Computed values

| Crystal | Space group | Case | Functional | Computed E_g^dir [eV] | experiment |
|---|---|---|---|---|---|
| monoclinic ZrSnS2Se2 | Pm, monoclinic | two-dimensional (2D) nanosheet, 2-layer-thick film | hybrid DFT (HSE06) | 0.996 | - |
| orthorhombic B3SbAs2 | Imm2, orthorhombic | (010)-oriented surface, 15.7 Å slab | HSEsol | 1.784 | - |
| rhombohedral Sb2SeTe2 | R3m, rhombohedral | two-dimensional (2D) nanosheet, 2-layer-thick film | PBE0@PBE | 1.089 | bulk Sb2SeTe2 (R-3m): band gap 0.34 eV (296 K, optical transmission) |
| B-tantalum pentoxide | - | (001)-oriented surface, 8.1 Å slab | DFT (r2SCAN) | 3.466 | bulk Ta2O5 (Amm2): band gap 4.0 eV (powder, diffuse reflectance) |